Computed values

When InAl₂Sb₂As in P3m1, No. 156 (under an applied pressure of 6 GPa) is calculated with DFT (r2SCAN), the mean atomic volume is 26.7 Å³ per atom. When Sc2AlN3 in P-3m1 (+1.6% uniaxial strain along [0001]) is calculated with CHGNet 0.3.0+D3(BJ) (machine-learned potential), the mean atomic volume is 10.2 Å³ per atom. We ran DFT-PBEsol on Cd₃ZnSe₄ in Pm, No. 6 and found that its mean atomic volume is 26.6 Å³ per atom. When HfNbC₂ in P4/mmm, No. 123 is calculated with DFT (r2SCAN), the mean atomic volume is 11.9 Å³ per atom. We ran PET-OMat-S (machine-learned potential) on Ba₂SrIrO₆ in Fm-3m, No. 225 (remark: not the ground state) and found that its mean atomic volume is 16.3 Å³ per atom. Experimentally, Ba2SrIrO6 (R-3m) has a volume of 15.63 Å³/atom (298 K, diffraction). We ran DFT-PBEsol on PtNiGeSi in Pm (+1% biaxial strain in the (100) plane) and found that its mean atomic volume is 14.1 Å³ per atom. We ran DFT-PBEsol on MoP2 in Cmc21 and found that its mean atomic volume is 14.4 Å³ per atom. We ran DFT (r2SCAN) on Heusler FeCo₂Ge in Fm-3m, No. 225 and found that its mean atomic volume is 11.6 Å³ per atom. When BaSrHf2O6 in P4/mmm is calculated with AM05, the mean atomic volume is 14.1 Å³ per atom. We ran PET-OMat-S (machine-learned potential) on auricupride (AuCu₃) (biaxial ε∥ = +0.8%, (001) plane) and found that its mean atomic volume is 13.4 Å³ per atom. Experimentally, unstrained AuCu3 (Pm-3m) has a volume of 13.08 Å³/atom (diffraction). We ran SevenNet-l3i5 (machine-learned potential) on RuCo in Pm, No. 6 and found that its mean atomic volume is 12.4 Å³ per atom. When WSiC₂ in Pmn2₁, No. 31 (biaxial ε∥ = +2.25%, (010) plane) is calculated with PET-OMAD-S (machine-learned potential), the mean atomic volume is 11.8 Å³ per atom.